Simulation summary

LaSCl (lanthanum sulfochloride) [No. 62] / r2SCAN / softest optical mode frequency at q = 0 (negative if unstable) 44.63 cm⁻¹ / mean phonon thermal conductivity κ$_{ph}$ at a temperature of 300 K 1.633 W m⁻¹ K⁻¹ / directionally averaged lattice thermal conductivity at room temperature without isotope scattering 1.638 W m⁻¹ K⁻¹
Be2Zn2Te3Se [C2] / SCAN (remark: doubtful: it includes the strain energy of another functional's geometry) / formation energy from the elements -0.54 eV per atom
NaAlTe2 [I4/mcm] / r2SCAN / mass density 4.305 g/cm3 / ⟨d$_{NN}$⟩ 2.840 angstrom / cell parameter a 8.285 angstrom / c lattice constant 6.858 angstrom / average nearest-neighbor distance around Te (CN = 2) 2.644 angstrom [expt.: a = 8.31 Å]
Cd2SnGeP4 [I-4], +3.6% biaxial strain in the (100) plane / DD-RSH-CAM+SOC / computed minimum direct energy gap 0.953 eV
Cs$_{2}$RbI$_{3}$ [No. 164] / mBEEF / formation energy from the elements -1.85 eV per atom
NbMoSe$_{3}$Te [No. 156] / PBEsol+DMFT / computed energy band gap 0.00 eV
Ga4AlP3As2 [R3m], +3% biaxial strain in the (10-10) plane / GFN1-xTB (tight binding) / cell volume per atom 23.6 Å³ per atom
Ba2AuSi [R3m] / r2SCAN / cell volume per atom 39.5 Å³ per atom
SrCO$_{3}$ (strontium carbonate) [No. 12] / revTPSS / computed minimum direct energy gap 4.744 eV
Zr$_{2}$VAl$_{3}$ [No. 166], uniaxial strain ε = +2.4% along [0001] / r2SCAN / cell parameter a 5.284 angstrom / c lattice constant 13.37 angstrom / mass density 4.842 g/cm3 / ⟨d$_{NN}$⟩ 2.803 angstrom / minimum first-shell distance around V 2.701 angstrom / d$_{max}$ from V to its first coordination shell 2.701 angstrom
Ti$_{4}$TaNbMo$_{6}$ [No. 8] / SOGGA / DOS within ~0.4 eV of E$_{F}$ 0.920 states/eV per atom / excess enthalpy over a mechanical mixture of Amm2 Ti$_{2}$NbMo$_{3}$ and Amm2 Ti$_{2}$TaMo$_{3}$ 0.254 meV per atom
TaB2F8 [C2/m] / rev-vdW-DF2 / cell volume per atom 13.8 Å³ per atom
BiSbO$_{4}$ (bismuth antimonate) [No. 88] / HISS (remark: doubtful: the cell is unstable against strain in DFT) / elastic modulus C$_{11}$ 226.9 GPa / elastic modulus C$_{12}$ 152.5 GPa / elastic modulus C$_{13}$ 87.45 GPa / elastic modulus C$_{33}$ 191.3 GPa / elastic modulus C$_{44}$ 38.58 GPa
Sc$_{2}$NbSiO$_{7}$ [No. 8] / TPSS (remark: doubtful: a missing or small moment may come from starting with too little spin, or none) / DOS within ~0.4 eV of E$_{F}$ 0.367 states/eV per atom
FrCdCl$_{3}$ [No. 221] / SG4 / formation energy from the elements -1.41 eV per atom
Sr$_{2}$ZnCd$_{3}$Ge$_{2}$Si$_{2}$ [No. 5] / HSE06 / cell volume per atom 22.5 Å³ per atom
VNbC2 [R-3m] / AM05 / DOS within ~0.2 eV of E$_{F}$ 0.427 states/eV per atom / Fermi velocity averaged over the Fermi surface 4.923 10⁵ m/s
RbKCa$_{2}$Sb$_{2}$ [No. 99] / TPSSh / cell volume per atom 40.8 Å³ per atom
Cs$_{2}$PbCl$_{2}$At$_{2}$ [No. 139] / PBEsol / computed minimum direct energy gap 2.174 eV
TaIrAu [Imm2] / LDA / DOS within ~0.2 eV of E$_{F}$ 0.502 states/eV per atom / Fermi velocity averaged over the Fermi surface 4.691 10⁵ m/s
P (elemental phosphorus) [No. 166] / rVV10 / cell volume per atom 25.7 Å³ per atom [expt.: P (Cmce): volume = 19.03 Å³/atom (293 K, diffraction)]
SrEuCu$_{2}$As$_{2}$ [No. 164], at the lattice parameters of SrCaCu$_{2}$As$_{2}$ / r2SCAN / computed energy band gap 0.00 eV
Ti2Ru3Al [P4/mmm], +3.6% biaxial strain in the (001) plane / HSE06 / cell volume per atom 14.6 Å³ per atom
Hf5Ag [P4/mmm] / MACE-MPA-0 (machine-learned potential) / cell volume per atom 21.4 Å³ per atom